Computed values

At the HSE06 level, Sb2PoTe2 (space group R-3m) shows a calculated Eg (direct) of 0.08 eV. At the r2SCAN level, calcium carbonate (space group R3m) shows a calculated Eg (direct) of 5.17 eV. At the HSE06 level, Rb2HfSe3 (space group R-3) shows a calculated Eg (direct) of 2.88 eV. At the HSE06 level, Tl2InTaS4 (space group I-42m) shows a calculated Eg (direct) of 2.63 eV. According to HSE06, PbFCl-type lanthanum fluoroselenide (space group P4/nmm) has a calculated Eg (direct) of 1.99 eV. In experiments on LaSeF (P4/nmm), the band gap is 2.2 eV. According to HSE06, Be2BrF3 (space group P21) has a calculated Eg (direct) of 6.77 eV. At the HSE06 level, Cs3Sb2I6Br3 (space group R3m) shows a calculated Eg (direct) of 2.89 eV. According to HSE06, yttrium titanium tantalum oxide (space group P21/c) has a calculated Eg (direct) of 4.86 eV and a calculated E_gap with SO coupling of 4.86 eV. At the HSE06 level, Ga(NH2)I2 (space group P212121) shows a calculated Eg (direct) of 4.24 eV. At the HSE06 level, LiC5O4N2H3·H2O (space group P1) shows a calculated Eg (direct) of 4.17 eV. At the HSE06 level, AgPbCl3 (space group R3c) shows a calculated Eg (direct) of 4.21 eV. At the HSE06+D3 level, sodium sulfhydrate (space group R3m) shows a calculated Eg (direct) of 4.63 eV, a ρ_calc of 1.96 g/cm^3 and an energy relative to competing phases of -84 meV per atom. Measurements on NaSH (R-3m) find a density of 1.79 g/cm³ (298 K). According to HSE06, Li2Mg2O3 (space group R-3m) has a calculated Eg (direct) of 6.66 eV and a ρ_calc of 3.04 g/cm^3. At the HSE06 level, SrBiO2Br (space group Cmcm) shows a calculated Eg (direct) of 4.49 eV, a ρ_calc of 6.34 g/cm^3 and an energy relative to competing phases of -66 meV per atom. According to HSE06+D3, C4H2N2 (space group P-1) has a calculated Eg (direct) of 4.80 eV, a ρ_calc of 1.31 g/cm^3 and an energy relative to competing phases of 493 meV per atom. According to r2SCAN+rVV10, CaSbSe2I (space group C2/m) has a calculated Eg (direct) of 1.48 eV. According to HSE06, RbLiSnO2 (space group C2/m) has a calculated Eg (direct) of 3.31 eV. At the HSE06 level, K2ZnO2 (space group Ibam) shows a calculated Eg (direct) of 3.71 eV. At the HSE06 level, In2(CH3)4(B12H12) (space group P-1) shows a calculated Eg (direct) of 5.80 eV. According to HSE06, antifluorite K2O (space group Fm-3m) has a calculated Eg (direct) of 3.58 eV, a ρ_calc of 2.39 g/cm^3 and an energy relative to competing phases of -139 meV per atom. When it is measured, the density is 2.3 g/cm³ (cubic). According to HSE06, BiSn3Se4Br (space group Cm) has a calculated Eg (direct) of 0.82 eV. According to HSE06, (HF)4(ClF) (space group I4) has a calculated Eg (direct) of 5.27 eV. According to HSE06, trisilver arsenate (space group P-43n) has a calculated Eg (direct) of 1.45 eV, a ρ_calc of 6.47 g/cm^3 and an energy relative to competing phases of -90 meV per atom. In the lab, it shows an optical gap of 1.55 eV (from a Tauc plot for direct transitions, at an unstated temperature, by diffuse reflectance, on a powder) and a density of 6.657 g/cm³. At the HSE06 level, Tl2Sr2U3O12 (space group R-3m) shows a calculated Eg (direct) of 3.47 eV. At the optB88-vdW level, CaMg2I3Br3 (space group P31m) shows a calculated Eg (direct) of 3.36 eV. At the HSE06 level, SrBe3O4 (space group P-62c) shows a calculated Eg (direct) of 5.72 eV. According to HSE06, beta-gallium monosulfide has a calculated Eg (direct) of 2.71 eV. As measured, it has a smallest direct gap of 3.05 eV. According to HSE06, vacancy-ordered double perovskite rubidium hexabromotitanate(IV) has a calculated Eg (direct) of 2.63 eV. According to r2SCAN, half-Heusler LiMgSb (space group F-43m) has a calculated Eg (direct) of 2.42 eV. At the HSE06 level, ordered SbOBr0.5Cl0.5 (space group P-1) shows a calculated Eg (direct) of 3.49 eV. According to r2SCAN, Na3Ge3AsP2 (space group R3m) has a calculated Eg (direct) of 1.27 eV. At the HSE06 level, LuCuCd2Se4 (space group R3m) shows a calculated Eg (direct) of 1.62 eV.